{"compound": "ZrHfN2", "space_group": "No. 187", "system": "(0001) in-plane biaxial strain of -1%", "method": "PBE", "remark": "doubtful", "mean Fermi velocity [10⁵ m/s]": 4.797}
{"compound": "PbLi", "space_group": "No. 187", "method": "LDA+SOC", "remark": "doubtful", "mean Fermi velocity [10⁵ m/s]": 10.06}
{"compound": "VWSi2", "space_group": "No. 25", "method": "r2SCAN+rVV10", "remark": "doubtful", "mean Fermi velocity [10⁵ m/s]": 4.010}
{"compound": "Hf2SiO", "space_group": "No. 166", "method": "LDA", "mean Fermi velocity [10⁵ m/s]": 3.695}
{"compound": "AlCo2Ir", "space_group": "No. 71", "system": "uniaxial ε_[100] = -1.5%, ε⊥ = 0", "method": "PBEsol", "mean Fermi velocity [10⁵ m/s]": 2.315, "spin polarisation near the Fermi level [%]": -49.57, "largest spin moment on one atom [μB]": 1.506, "energy relative to the unstrained cell [meV/atom]": 2.936, "uniaxial stress, positive in tension [GPa]": -5.355}
{"compound": "AlGaNSb", "space_group": "No. 156", "method": "r2SCAN+rVV10", "remark": "doubtful", "mean Fermi velocity [10⁵ m/s]": 4.534}
{"compound": "FePt2Ni", "space_group": "P4/mmm", "system": "+3% biaxial strain in the (110) plane, other dimensions held", "method": "r2SCAN", "remark": "doubtful", "mean Fermi velocity [10⁵ m/s]": 4.230}
{"compound": "MnTe", "space_group": "No. 194", "system": "(11-20) in-plane biaxial strain of +1.5%", "measured": "MnTe (P63/mmc): ordered moment = 4.62 μB (for Mn, at 2 K, by neutron diffraction, on a single crystal)", "method": "PBEsol", "mean Fermi velocity [10⁵ m/s]": 3.331, "largest spin moment on one atom [μB]": 3.646, "energy relative to the unstrained cell [meV/atom]": 1.500, "mean in-plane stress, positive in tension [GPa]": 1.134}